First-principles data

| crystal | space group | case | method | result | lab value |
|---|---|---|---|---|---|
| lanthanum zirconium oxide (La2Zr2O7) | Fd-3m | (001) biaxial strain, ε = -1% | r²SCAN | volume 14.2 Å^3/atom | unstrained La2Zr2O7 (Fd-3m): volume 14.35 Å³/atom (diffraction) |
| Sc2Rh4GaAl | P4/mmm | - | HSE06 | formation energy per atom -1.30 eV/atom | - |
| GaCo9Sc2 | P4/mmm | - | GGA-PBEsol | bulk modulus B 181 GPa | - |
| SrTa2O6 | P4/mmm | - | TPSS | volume 14.0 Å^3/atom | SrTa2O6 (Pnma): volume 13.12 Å³/atom (diffraction) |